Crystal, Symmetry, Theory, Result, measured
La3Pd4Si4, Immm, r2SCAN, ħω_p 3.5 eV; square root of the mean-square Fermi velocity 0.37 ×10⁶ m/s; N(EF) for both spins 0.71 per eV per atom; EPC constant λ 0.73; electron-phonon coupling parameter for transport 0.77; phonon energy at 50% of the integrated transport EPC strength λtr 12 meV, "electron–phonon coupling constant = 0.52 (polycrystal, by McMillan's formula, McMillan formula with mu* = 0.13)"
Zr2Ti2C3, C2/m, r2SCAN, ħω_p 3.5 eV; square root of the mean-square Fermi velocity 0.40 ×10⁶ m/s; N(EF) for both spins 0.37 per eV per atom; EPC constant λ 0.28; electron-phonon coupling parameter for transport 0.31; phonon energy at 50% of the integrated transport EPC strength λtr 36 meV, -
Pt5AgP, P4/mmm, PBEsol + SOC, ħω_p 4.4 eV; square root of the mean-square Fermi velocity 0.37 ×10⁶ m/s; N(EF) for both spins 0.83 per eV per atom; EPC constant λ 0.48; electron-phonon coupling parameter for transport 0.47; phonon energy at 50% of the integrated transport EPC strength λtr 11 meV, -
YPdGa, Pnma, r2SCAN, ħω_p 3.8 eV; square root of the mean-square Fermi velocity 0.45 ×10⁶ m/s; logarithmic average phonon frequency ω_log 11 meV; coupling-weighted RMS phonon energy 13 meV; EPC constant λ × second moment of the phonon energy ⟨ω²⟩ 90 meV²; phonon energy at which the cumulative electron-phonon coupling λ(ω) reaches half its total 11 meV, -
Co3SnGe2, P6/mmm, r2SCAN, ħω_p 5.1 eV; square root of the mean-square Fermi velocity 0.66 ×10⁶ m/s; logarithmic average phonon frequency ω_log 18 meV; coupling-weighted RMS phonon energy 21 meV; EPC constant λ × second moment of the phonon energy ⟨ω²⟩ 110 meV²; phonon energy at which the cumulative electron-phonon coupling λ(ω) reaches half its total 17 meV, -
Ta3Si, P42/n, PBEsol, ħω_p 1.7 eV; square root of the mean-square Fermi velocity 0.18 ×10⁶ m/s; logarithmic average phonon frequency ω_log 15 meV; coupling-weighted RMS phonon energy 18 meV; EPC constant λ × second moment of the phonon energy ⟨ω²⟩ 120 meV²; phonon energy at which the cumulative electron-phonon coupling λ(ω) reaches half its total 14 meV, -
CuAl, Cmcm, r2SCAN, plasma energy ħω_p along a 9.1 eV; plasma frequency along the b axis 6.7 eV; Drude plasma energy ħω_p in the c direction 8.6 eV, -
LaRuRhGa2, I-4m2, r2SCAN, ħω_p 2.5 eV; square root of the mean-square Fermi velocity 0.34 ×10⁶ m/s; N(EF) for both spins 0.38 per eV per atom; EPC constant λ 0.33; electron-phonon coupling parameter for transport 0.32; phonon energy at 50% of the integrated transport EPC strength λtr 10 meV, -
HfAsS, Immm, r2SCAN, plasma energy ħω_p along a 3.1 eV; plasma frequency along the b axis 1.1 eV; Drude plasma energy ħω_p in the c direction 0.85 eV, -
NiIr8, I4/mmm, r2SCAN, plasma energy ħω_p along a 6.1 eV; Drude plasma energy ħω_p in the c direction 6.4 eV, -
NbTe3, Cmcm, r2SCAN, ħω_p 3.1 eV; square root of the mean-square Fermi velocity 0.48 ×10⁶ m/s; N(EF) for both spins 0.43 per eV per atom; EPC constant λ 0.49; electron-phonon coupling parameter for transport 0.48; phonon energy at 50% of the integrated transport EPC strength λtr 11 meV, -
SmAu2Si2, I4/mmm, r2SCAN, ħω_p 5.2 eV; square root of the mean-square Fermi velocity 0.90 ×10⁶ m/s; N(EF) for both spins 0.24 per eV per atom; EPC constant λ 0.36; electron-phonon coupling parameter for transport 0.37; phonon energy at 50% of the integrated transport EPC strength λtr 10 meV, -
YAlSi, Cmcm, r2SCAN, plasma energy ħω_p along a 5.2 eV; plasma frequency along the b axis 3.1 eV; Drude plasma energy ħω_p in the c direction 4.5 eV, -
Cu3SbSe4, I-42m, r2SCAN, plasma energy ħω_p along a 1.9 eV; Drude plasma energy ħω_p in the c direction 1.5 eV, -
NiCu3, C2/m, r2SCAN, ħω_p 6.3 eV; square root of the mean-square Fermi velocity 0.59 ×10⁶ m/s; logarithmic average phonon frequency ω_log 20 meV; coupling-weighted RMS phonon energy 23 meV; EPC constant λ × second moment of the phonon energy ⟨ω²⟩ 52 meV²; phonon energy at which the cumulative electron-phonon coupling λ(ω) reaches half its total 22 meV, -
Tm2Ni2Sn, P4/mbm, r2SCAN, plasma energy ħω_p along a 3.4 eV; Drude plasma energy ħω_p in the c direction 5.7 eV, -
hexagonal tantalum disilicide, -, PBEsol + SOC, ħω_p 3.5 eV; square root of the mean-square Fermi velocity 0.43 ×10⁶ m/s; N(EF) for both spins 0.36 per eV per atom; EPC constant λ 0.40; electron-phonon coupling parameter for transport 0.38; phonon energy at 50% of the integrated transport EPC strength λtr 20 meV, plasma energy = 3.45 eV (optical)
AlTiN2, P4/mmm, r2SCAN, ħω_p 6.0 eV; square root of the mean-square Fermi velocity 0.70 ×10⁶ m/s; N(EF) for both spins 0.25 per eV per atom; EPC constant λ 0.49; electron-phonon coupling parameter for transport 0.67; phonon energy at 50% of the integrated transport EPC strength λtr 25 meV, -
ScTiCu4In2, P4/mmm, r2SCAN, ħω_p 4.1 eV; square root of the mean-square Fermi velocity 0.60 ×10⁶ m/s; logarithmic average phonon frequency ω_log 14 meV; coupling-weighted RMS phonon energy 18 meV; EPC constant λ × second moment of the phonon energy ⟨ω²⟩ 63 meV²; phonon energy at which the cumulative electron-phonon coupling λ(ω) reaches half its total 14 meV, -
Sc3MgCu2, P4/mmm, r2SCAN, ħω_p 4.2 eV; square root of the mean-square Fermi velocity 0.46 ×10⁶ m/s; N(EF) for both spins 0.60 per eV per atom; EPC constant λ 0.53; electron-phonon coupling parameter for transport 0.66; phonon energy at 50% of the integrated transport EPC strength λtr 6.7 meV, -
ZrTa2Al4, I4/mmm, PBEsol + SOC, plasma energy ħω_p along a 1.7 eV; Drude plasma energy ħω_p in the c direction 1.9 eV, -
Ir4SiP, P4/mmm, PBEsol + SOC, ħω_p 7.5 eV; square root of the mean-square Fermi velocity 0.68 ×10⁶ m/s; N(EF) for both spins 0.68 per eV per atom; EPC constant λ 0.40; electron-phonon coupling parameter for transport 0.44; phonon energy at 50% of the integrated transport EPC strength λtr 16 meV, -
indium antimonide-IV, Cmcm, r2SCAN, ħω_p 6.4 eV; square root of the mean-square Fermi velocity 1.07 ×10⁶ m/s; logarithmic average phonon frequency ω_log 7.0 meV; coupling-weighted RMS phonon energy 9.1 meV; EPC constant λ × second moment of the phonon energy ⟨ω²⟩ 76 meV²; phonon energy at which the cumulative electron-phonon coupling λ(ω) reaches half its total 7.1 meV, -
MgPdSn, F-43m, PBEsol + SOC, ħω_p 7.4 eV; square root of the mean-square Fermi velocity 1.00 ×10⁶ m/s; logarithmic average phonon frequency ω_log 12 meV; coupling-weighted RMS phonon energy 16 meV; EPC constant λ × second moment of the phonon energy ⟨ω²⟩ 83 meV²; phonon energy at which the cumulative electron-phonon coupling λ(ω) reaches half its total 14 meV, -